r2SCAN meta-GGA gives LiHSe [R3m] (remark: doubtful: it relaxed to a cell whose proportions differ from the given one's by over 8%) a calculated lowest direct band-gap energy E_dir of 3.538 eV.
DFT (PBEsol) gives CuRh₃ [P4/mmm] (in the unit cell of IrRh₃) an electron-phonon resistivity at 300 K of 6.9 μΩ cm.
DD-RSH-CAM predicts that LiNb₃O₈ (lithium triniobate) [Cm] (pressure: 8 GPa) has a calculated lowest direct band-gap energy E_dir of 5.299 eV. Measurements on LiNb3O8 (P21/c) at ambient pressure find a band gap of 3.89 eV (powder, optical absorption edge).
r2SCAN meta-GGA predicts that zinc-blende carborundum (ε_biax = +4.5% in the (111) plane) (remark: without LO-TO splitting) has a highest Γ-point phonon frequency of 782 cm-1. As measured, unstrained SiC (3C (zinc blende), F-43m) has a highest zone-centre phonon of 797.5 cm⁻¹ (292 K, FTIR reflectance).